Computed values

Formula  Symmetry  System  measured  Method  Remark  Result
monoclinic TiIrSi2(001) surface  P21/m, #11  6.0 Å slab  -  r2SCAN meta-GGA  -  surface formation energy 1.97 J m⁻²
wurtzite InN  P63mc  Hg substituting for In, 1 in 18  -  DFT-LDA  doubtful  total spin magnetic moment of the cell 0.383 Bohr magnetons; largest local magnetic moment (spin contribution) 0.047 Bohr magnetons
GeTe  -  neutral V_{Te} defect in a sheet, 36-atom supercell  -  DFT (PBEsol)  -  ionization potential (IP) 4.07 eV
trigonal ordered W0.5Mo0.5Al5  P312, #149  neutral V_{Al} defect (site 3 of 5), 36-atom supercell  -  DFT (PBEsol)  -  electronic DOS in a window of about ±0.4 eV centered on the Fermi energy 0.279 states/eV per atom
MoCr2Si6  C222  neutral Si vacancy (next to 2 Cr, 3 Mo and 5 Si), 36-atom cell, from the pure elements  -  DFT (PBE)  -  formation enthalpy 1.54 eV
alpha-quartz-type GaAsO4  -  -  -  DFT-LDA  -  calculated Eg 3.15 eV
rhombohedral ordered Mg0.25Zn0.75O(11-20) surface  R3m, #160  8.1 Å slab  Mg0.25Zn0.75O (alloy, P63mc): band gap 3.83 eV (film, optical absorption)  HSEsol  -  calculated smallest direct gap 3.165 eV
trigonal ZrSnC2  P3m1, #156  neutral V_{Sn} defect (site 3 of 4), 48-atom supercell, referenced to the pure elements  -  DFT (PBE)  -  formation enthalpy 4.87 eV